1. Ti4GaGe3Sb3Te (P-4m2, tetragonal): DFT (r2SCAN) atomic volume 19 Å³ per atom
2. Cu3TaO4 (C2/c, monoclinic), nonmagnetic calculation: r2SCAN+U+rVV10 atomic volume 12 Å³ per atom
3. MgScReN4 (Pnma, orthorhombic): DFT (r2SCAN) atomic volume 13 Å³ per atom
4. ThSb3N (P4/nmm, tetragonal): DFT-PBEsol atomic volume 25 Å³ per atom
5. Pd5AuGe (P4/mmm): DFT (r2SCAN) atomic volume 16 Å³ per atom
6. Na2Zn2TeO6 (C2221): DFT (r2SCAN) atomic volume 12 Å³ per atom
7. CsPd4AlGe2 (P4/mmm, tetragonal): DFT (r2SCAN) atomic volume 22 Å³ per atom
8. Zr4As5 (P63/mmc, hexagonal): DFT (r2SCAN) atomic volume 22 Å³ per atom
9. Ba2BeO3 (C2/m, monoclinic): DFT (r2SCAN) atomic volume 17 Å³ per atom
10. Ni17Ga6O26 (P1, triclinic): r2SCAN+U atomic volume 10 Å³ per atom
11. Li2HgCl4 (Fd-3m, cubic): r2SCAN+rVV10 atomic volume 21 Å³ per atom
12. tetragonal Ba2YCu3O6 (P4/mmm): DFT (r2SCAN) atomic volume 15 Å³ per atom; vs experiment: volume 14.75 Å³/atom (diffraction)